First-principles data

SnHgZnO3 (space group Cm), at 8 GPa; revTPSS; computed energy gap: 0.0 eV
PbSrHf2O6 (space group P4/mmm, tetragonal); DFT-PBEsol; computed energy gap: 3.1 eV
TiSi2O6 (space group C2, monoclinic); GW (G0W0 from PBE); computed energy gap: 7.2 eV
W4SeS7 (space group Cm, monoclinic); PBE0@PBE; computed energy gap: 2.1 eV
Na2Mn2CS (space group P4mm); DFT-PBEsol; computed energy gap: 0.0 eV
Bi2FeAlO6 (space group R-3, rhombohedral), biaxially strained by +1% in the (0001) plane; DFT-HSE06; computed energy gap: 2.8 eV
Fe2Co2N (space group P4/mmm, tetragonal), biaxially strained by -1.2% in the (001) plane; LAK; computed energy gap: 0.0 eV
YSc6InN8 (space group C2/m), +1.6% uniaxial strain along [001]; DFT-PBE; computed energy gap: 0.4 eV
Tl2AgAsI6 (space group Fm-3m, cubic), at 2 gigapascals; HSE06@PBE; computed energy gap: 0.7 eV
SnO2 (tin dioxide) (space group P42/nmc, tetragonal); DFT-PBE; computed energy gap: 0.8 eV [measured: SnO2 (rutile, P42/mnm): band gap 3.8 eV (powder, UV-vis-NIR diffuse reflectance)]
MoGe (space group P6/mmm); DFT-PBE; computed energy gap: 0.0 eV
LiPb (space group Fd-3m); DFT-PBE; computed energy gap: 0.0 eV
NaCl-type barium selenide, at 1 gigapascals; GW (G0W0 from LDA); computed energy gap: 2.8 eV [measured: BaSe (Fm-3m) at ambient pressure: band gap 3.7 eV]
zincblende zinc selenide; rev-vdW-DF2; computed energy gap: 1.0 eV [measured: band gap 2.71 eV (direct)]
TlScTe2 (space group P4/mmm, tetragonal); DFT-HSE06; computed energy gap: 0.0 eV
SbVAs2F2 (space group P-6m2); PBE+D3(BJ); computed energy gap: 0.0 eV